Computed values

Compound & Symmetry & Case & Functional & Cell volume per atom [Å³ per atom] & experimental value \\
\hline
AlAgAu$_{4}$La$_{2}$ & R$\bar{3}$m & - & MACE-MPA-0 (machine-learned potential) & 22.9 & - \\
WOsP4 & Cm, #8 & - & GGA-PBE & 14.8 & - \\
Sn$_{3}$Ag$_{2}$Au$_{3}$Pd$_{4}$ & P$\bar{3}$m1 & +2.4% equibiaxial strain in (11$\bar{2}$0) & GGA-PBEsol & 17.5 & - \\
wurtzite MgS & - & -0.8% equibiaxial strain in (0001) & PET-OMat-S (machine-learned potential) & 22.9 & unstrained MgS (Fm-3m): volume 17.61 Å³/atom (diffraction) \\
InGa2N2Sb & Imm2 & - & r2SCAN+rVV10 & 16.9 & - \\
SnSi$_{3}$O$_{8}$ & Cmmm & +1.2% [100] uniaxial strain & GGA-PBEsol & 9.0 & - \\
SnHfO$_{4}$ & R$\bar{3}$m & pressure: 5 GPa & GGA-PBEsol & 10.6 & - \\
Al$_{3}$InN$_{4}$ & P3m1 & - & GGA-PBEsol & 11.6 & - \\